Simulation summary

HfMoSe4 (P-3m1); rVV10; elastic stiffness constant C44 16.10 GPa; Voigt-Reuss-Hill Poisson ratio ν_VRH 0.228
La1 S1 Sb1 Zn1 (R3̄m); r2SCAN meta-GGA; ΔH_f -1.34 eV per atom
C38-type manganese aluminum germanide, under uniaxial strain of +1% in the [100] direction, other dimensions fixed; HSE06 hybrid DFT; computed band gap E_g 0.00 eV; vs measured: unstrained MnAlGe (P4/nmm): band gap = 0 eV (metallic, no gap)
Fe2 S6 Te1 (P4₂/mnm), at 5 gigapascals; GGA-PBEsol; volume 17.0 Å³ per atom
ordered Al₀.₈In₀.₂P₀.₄Sb₀.₆ (Imm2), +1.5% [001] uniaxial strain; HSE06 hybrid DFT; first-shell Al bond distance (max.) 2.677 Å; mean transverse strain ε_trans -0.475 %
K1 La1 S2 Se2 Si1 (P2₁); mBJ; hole eff. mass (directional harmonic avg.) 1.861 m_e
Hg3 Se5 Te1 Zn3 (P3m1); HSE06 hybrid DFT; computed lowest direct bandgap 0.631 eV
Hg1 Pb1 Te3 Zn1 (I4mm), at 1 gigapascals; GGA-PBEsol; computed band gap E_g 0.00 eV
CrO (P42/mmc); TASK; largest local spin magnetic moment μ_spin 3.567 μ_B
ZnB2O4 (I4/m); r2SCAN meta-GGA; computed band gap E_g 4.03 eV
Mo1 Se6 Y3 (R3̄); SOGGA; computed band gap E_g 0.00 eV
B2 N1 P1 (Pmma); rev-vdW-DF2; wavenumber of the lowest-lying optical phonon at the Brillouin zone centre (negative if imaginary) 55.47 cm⁻¹
Ge2 N2 O1 (Imm2), -1% biaxial strain parallel to (100); DFT-LDA; volume 13.0 Å³ per atom; vs measured: unstrained Ge2 N2 O1 (Cmc21): volume = 13.68 Å³/atom (diffraction)
Fe2Ni9Ge (P4/mmm); MACE-MPA-0 (machine-learned potential) (remark: without LO-TO splitting); highest phonon wavenumber at q = 0 (without LO–TO splitting) 266 cm⁻¹
AmI₃ (americium triiodide) (P6₃/m); GGA-PBEsol; volume 36.1 Å³ per atom
Bi2 Mn1 Sr1 (I4̄m2), at 1.5 gigapascals; N12; magnetic moment 0.00 Bohr magnetons per atom